DFT results

DFT-HSE06 predicts that AlGa2P2As (space group P-3m1) has a volume of 17.2 Å³/atom.

DFT-PBEsol predicts that Mo2GaC (space group C2/m) (remark: doubtful: it relaxed to a cell whose proportions differ from the given one's by over 8%) has a volume of 13.2 Å³/atom.

OFR2 predicts that CuAgCoTi (space group P4mm) (at 2 GPa) has a volume of 13.4 Å³/atom.

DFT-PBEsol gives Ba4SeTe3 (space group Cmmm) (-0.8% biaxial strain in the (001) plane) a volume of 39.7 Å³/atom.

DFT-r2SCAN gives TaMg3N3 (space group Cmcm) (+2% biaxial strain in the (100) plane) a volume of 13.4 Å³/atom.

DFT-HSE06 gives scheelite-type LuVO4 (space group I41/a) (at 10 GPa) a volume of 10.8 Å³/atom. In experiments on LuVO4 (I41/amd) at ambient pressure, the volume is 12.80 Å³/atom (298 K, diffraction).

DFT-HSE06 gives CuRbSe (space group P63/mmc) a volume of 26.5 Å³/atom.

OFR2 predicts that GaAl3La2 (space group Pmm2) has a volume of 24.5 Å³/atom.

DFT-PBEsol gives CuPt-ordered Ga2AsSb (space group R3m) (+1.5% biaxial strain in the (0001) plane) a volume of 26.2 Å³/atom.

DFT-PBEsol gives Si2GeO6 (space group Cc) a volume of 13.2 Å³/atom.

HSE12 predicts that In6Au2AgNi3 (space group R-3) has a volume of 19.8 Å³/atom.

SevenNet-0 (machine-learned potential) gives AlFeMnW (space group F-43m) a volume of 12.8 Å³/atom.

DFT-HSE06 gives rock-salt PbSe (space group Fm-3m) (-2.4% biaxial strain in the (110) plane) a volume of 28.5 Å³/atom. In the lab, unstrained PbSe (Fm-3m) shows a volume of 28.67 Å³/atom (298 K, diffraction).

DFT-HSE06 gives Hg3Be3S4Se2 (space group P3m1) a volume of 20.6 Å³/atom.

DFT (LDA) gives Mg2CdZn2Te5 (space group R3m) a volume of 30.4 Å³/atom.

vdW-DF3-opt2 gives Cd3ZnO4 (space group Pm-3m) a volume of 12.6 Å³/atom.

MACE-MPA-0 (machine-learned potential) gives ScSeO (space group Cmce) a volume of 15.6 Å³/atom.

HSE12s+SOC gives Ga2La2O2Se3S (space group Pmc21) a volume of 19.8 Å³/atom.

DFT-PBEsol predicts that W3Mo2Ru (space group P4/mmm) has a volume of 15.2 Å³/atom.

GAM predicts that AlSc2N3 (space group I4/mmm) (at 3 GPa) has a volume of 10.6 Å³/atom.

DFT-HSE06 predicts that PtNi (space group Pm-3m) has a volume of 12.8 Å³/atom.

DFT-PBEsol gives InGaB2As4 (space group Amm2) a volume of 18.9 Å³/atom.

PET-MAD-S 1.6 (machine-learned potential) gives Cu2AuSbS4 (space group I-42m) a volume of 20.6 Å³/atom.

BEEF-vdW gives Al3GaNb2 (space group R-3m) (at 9 GPa) a volume of 15.0 Å³/atom.